GaLiSeS (I2<sub>1</sub>2<sub>1</sub>2<sub>1</sub>), +1.5% biaxial strain in the (001) plane; HLE16; calculated band gap 3.37 eV
CdPtH6 (R-3); WC; volume 8.8 Å³ per atom
NbInO<sub>4</sub> (Pnc2), -2.4% biaxial strain in the (001) plane; r²SCAN+D3(BJ); lowest optical phonon at the zone centre (negative if imaginary) 131.1 cm⁻¹; mean electronic relative permittivity 4.761; long-wavelength refractive index (mean over directions) 2.182
tetragonal InAgS<sub>2</sub>, +2% uniaxial strain along [100]; r2SCAN; energy relative to the unstrained cell 0.773 meV/atom; uniaxial stress, positive in tension 0.518 GPa
HfSrO<sub>3</sub> (Cmcm); PBEsol; static dielectric constant 41.6 [experimental value: HfSrO3 (orthorhombic perovskite, Pnma): static permittivity 26.2 (300 K, parallel-plate capacitance)]
AuMgSb (F-43m); r²SCAN+SOC; volume 22.5 Å³ per atom
ZrPbO<sub>3</sub> (P2<sub>1</sub>/m); r2SCAN; formation energy -2.69 eV per atom
Ir<sub>2</sub>HfSc (P4/mmm); SevenNet-l3i5 (machine-learned potential); elastic constant C44 44.38 GPa; Poisson's ratio (Hill average) 0.428
Sn3PO4F3 (R3); r²SCAN+rVV10; formation energy -2.21 eV per atom
AgCuV2O4 (P-6m2); PBEsol+DMFT; largest lasting moment of a d shell in the paramagnet 0.764 μB; largest instantaneous moment of a d shell 1.785 μB; mass enhancement of the quasiparticles 1.988
ZnWTi<sub>2</sub> (Fm-3m); PET-OMat-S (machine-learned potential); bulk modulus 142 GPa
VMgO<sub>3</sub> (Cmcm), -3% uniaxial strain along [001], other dimensions held; r²SCAN+SOC; largest spin moment on one atom 1.010 μB; largest orbital moment on one atom, in size 0.010 μB